CuAu-ordered Ga0.5Al0.5N [P-4m2, tetragonal]
functional: GW (G0W0@PBE)
theoretical bandgap: 4.32 eV

tetragonal Al2InNAs2 [I-4m2, tetragonal]
functional: HSE06 hybrid DFT
theoretical bandgap: 0.33 eV

cubic In3BP4 [P-43m, cubic]
functional: HSE06 hybrid DFT
theoretical bandgap: 1.14 eV

chalcopyrite AGSe
functional: HSE06@PBE
theoretical bandgap: 1.26 eV
expt.: band gap 1.76 eV (powder, room-temperature reflectance)

α-lithium oxide
functional: HSE06@PBE
theoretical bandgap: 6.68 eV
expt.: band gap 8.0 eV (single crystal)

rocksalt zirconium nitride [Fm-3m, cubic], 5 GPa
functional: r2SCAN meta-GGA
theoretical bandgap: 0.00 eV
expt.: ZrN (Fm-3m) at ambient pressure: band gap 0 eV (a metal, no gap)

MgZn2O3 [I4/mmm], -0.75% uniaxial strain along [001]
functional: DFT (PBEsol)
theoretical bandgap: 1.61 eV
expt.: MgZn2O3 (alloy, P63mc): band gap 3.99 eV (film, optical transmission)

Li2CN2 [I4/mmm], +1.8% shear strain between [100] and [001]
functional: DFT-LDA
theoretical bandgap: 3.41 eV

AlB2-type scandium diboride, 1.5 GPa
functional: DFT (PBE)
theoretical bandgap: 0.00 eV
expt.: ScB2 (P6/mmm) at ambient pressure: band gap 0 eV (a metal, no gap)

zincblende gallium arsenide, -4.5% equibiaxial strain in (001), other strain components zero
functional: PBE+D4
theoretical bandgap: 1.04 eV
expt.: unstrained GaAs (zincblende, F-43m): band gap 1.43 eV

rhombohedral ordered Sc0.5In0.5N [R-3m, rhombohedral], [0001], [1-100] shear strain component = +3.6%
functional: DFT (PBE)
theoretical bandgap: 1.81 eV

2H-SiC [P63mc], -0.8% biaxial strain in the (11-20) plane
functional: DFT (PBEsol)
theoretical bandgap: 2.09 eV
expt.: unstrained SiC (2H, P63mc): band gap 3.2 eV